Computed values

compound, space group, case, theory, remark, result, observed
Bi₂SeTe₂, -, 2D slab, r2SCAN, -, calculated direct band gap 1.510 eV, -
O₄SnZr, "P2₁/c, no. 14", -, r2SCAN, -, density ρ 6.044 g/cm^3; average distance from each atom to its closest neighbor 2.070 Å; unit cell dimension a 5.817 Å; lattice parameter b 4.816 Å; c-axis lattice parameter 5.793 Å; conventional-cell β 111.9 degrees, -
HfO₃Zn, "R3̄c, no. 167", -, MACE-MPA-0 (machine-learned potential), -, bulk modulus B 187 GPa, -
As₂BaNiPd, "P2₁/m, no. 11", 1/1 superlattice, PET-OMat-S (machine-learned potential), -, formation enthalpy -0.68 eV per atom, -
Cu₂OSe, "C2, no. 5", -, PBEsol, -, average distance from Se to its 4 nearest neighbors 2.372 Å, -
AlInGaP3, Pm, 1 + 1 superlattice, PBEsol, -, reciprocal of the direction-averaged inverse hole effective mass 0.236 m_0, -
MnFe3Pt2Ni2, Amm2, -, PBE, -, total magnetic moment per atom 1.69 μB per atom, -
SnS2, -, "sheet, two layers, parallel, S over a deeper S", LDA, -, ionization energy 6.90 eV, -
Ag₂Au₂Pt, "P2/m, no. 10", 1/1 superlattice, PET-OMat-S (machine-learned potential), -, Voigt–Reuss–Hill shear modulus 32.34 GPa; VRH Young's modulus 89.73 GPa; Poisson's ratio from the Hill-averaged bulk and shear moduli 0.387; polycrystalline longitudinal sound velocity 3.363 km s⁻¹; polycrystalline transverse sound velocity 1.443 km s⁻¹; Debye temperature Θ_D from the average sound velocity 188.0 K, -
InGaS2, -, "sheet, two layers, parallel, S over S", HSE06@PBE, -, calculated electronic band gap 2.41 eV, -
AlGaP2, P-4m2, 4 + 4 superlattice, PBEsol+D3(BJ), -, atomic volume 20.1 A^3/atom, -
Se₂Ta, -, "2D slab, 2L, θ = 0°, Se-over-hollow registry", SCAN, -, density of states within about 0.2 eV of the Fermi energy 0.760 states/eV per atom, -
Ta4Nb2C3N3, P-62m, 2 + 2 superlattice, PBEsol, -, density of states within about 0.4 eV of the Fermi energy 0.481 states/eV per atom, -
Se₂Ti, -, "2D slab, parallel bilayer, Se-on-Se stacking", PBE+D3(BJ), -, density of states within about 0.2 eV of the Fermi energy 0.290 states/eV per atom; interlayer binding energy of the bilayer 0.354 J/m2, -
Li₂Rb₂SSe, "P2₁/m, no. 11", 4/4 superlattice, SCAN, -, calculated electronic band gap 3.04 eV, -
Cd₄SSe₂Te, "P3m1, no. 156", 1/1 superlattice, Stillinger-Weber (force field), -, Voigt–Reuss–Hill shear modulus 28.32 GPa; VRH Young's modulus 71.66 GPa; maximum zone-centre vibrational frequency of the computational cell 351.8 1/cm; Poisson's ratio from the Hill-averaged bulk and shear moduli 0.265; polycrystalline longitudinal sound velocity 3.975 km s⁻¹; polycrystalline transverse sound velocity 2.246 km s⁻¹, -
AsBiSe₂Te, -, "2D slab, double layer, interlayer rotation 180°, Te at the Se top site", r2SCAN, doubtful, ionization energy 5.86 eV, -
Heusler Co₂FeSi, -, -, LDA, -, largest on-site spin moment 2.618 Bohr magnetons, "ordered moment = 2.6 μB (L2_1 full Heusler, for Fe, 300 K, XMCD at L2)"
Al3PAs2, Imm2, -, PBEsol, -, reciprocal of the direction-averaged inverse hole effective mass 0.271 m_0, -
Al₂SSe, -, 2D slab, r2SCAN+D3(BJ), -, formation enthalpy -0.88 eV per atom, -
PtS₂, -, 2D slab, HSE06@PBE, -, calculated direct band gap 2.816 eV, -
AlBi₂O₆Sc, "R3m, no. 160", 2/2 superlattice, PBEsol, -, atomic volume 12.7 A^3/atom, -
NW, "P6₃/mmc, no. 194", -, r2SCAN, -, density of states within about 0.4 eV of the Fermi energy 0.417 states/eV per atom, -
Se₂W, -, 2D slab, LDA, -, electron affinity χ 3.67 eV, -